With PBE, we obtain for SrHCl (P4/nmm) a volume of 19.9 Å³/atom. As measured, it has a volume of 19.50 Å³/atom (diffraction). With PBE, we obtain for Li2Sn2C3 (R3m) ((0001)-plane biaxial strain: +1.6%) a density of states within about 0.2 eV of the Fermi level of 0.369 states/eV per atom, an energy relative to the unstrained cell of 4.542 meV/atom and a mean in-plane stress, positive in tension of 2.886 GPa. Calculations on Hg2SeS (P-4m2) (-2.4% biaxial strain in the (100) plane) with Stillinger-Weber (force field) yield a lowest optical phonon at the zone centre (negative if imaginary) of 67.69 cm⁻¹. Calculations on HZO (HfZrO4) (Pc) ((001)-plane biaxial strain: +0.5%) with PBEsol yield a mean electron mass of 1.99 m_e. Calculations on Mo4SeTe7 (Pm) with PBE+D3(BJ) yield a shortest distance from Se to its first shell of neighbours of 2.517 Å and a longest distance from Se to its first shell of neighbours of 2.523 Å. With PBE, we obtain for GeSi2O6 (C2) (-2% uniaxial strain parallel to [001]) a lowest optical phonon at the zone centre (negative if imaginary) of 114.5 cm⁻¹. With r²SCAN, we obtain for EuGe2-type barium disilicide a lowest optical phonon at the zone centre (negative if imaginary) of 138.6 cm⁻¹. With HSE06@PBE, we obtain for potassium sodium niobate (KNaNb2O6) (R3m) a calculated smallest direct gap of 4.230 eV. With SCAN, we obtain for a two-dimensional structure of Tl2AlGaSe2Te2 a mean electron mass of 0.18 m_e. With PBEsol, we obtain for Bi2AsTe3 (P-3m1) a volume of 30.0 Å³/atom. Calculations on Fe7W (Im-3m) with MACE-MPA-0 (machine-learned potential) yield a longitudinal speed of sound in a polycrystal of 5.724 km/s, a transverse speed of sound in a polycrystal of 2.970 km/s and an elastic Debye temperature of 430.8 K. With PET-OMAD-S (machine-learned potential), we obtain for PbSi4Ge5 (I-4m2) ((001)-plane biaxial strain: -2%) an energy relative to the unstrained cell of 5.745 meV/atom and a mean in-plane stress, positive in tension of -2.098 GPa. Calculations on InAlAs2 (P4/mmm) with WC yield a calculated band gap of 0.00 eV. With RPBE, we obtain for In2Ga4ScAlSe12 (P1) (+1.5% biaxial strain in the (010) plane) a hole mass (harmonic mean over directions) of 0.695 m_e. With r²SCAN, we obtain for Ga2AlSbAs2 (I-4m2) a volume of 24.8 Å³/atom. Calculations on barium calcium tungstate (Ba2CaWO6) (I4/m) (+2.4% (110) biaxial strain, out-of-plane dimension fixed) with PBE yield an energy relative to the unstrained cell of 14.44 meV/atom and a mean in-plane stress, positive in tension of 5.941 GPa.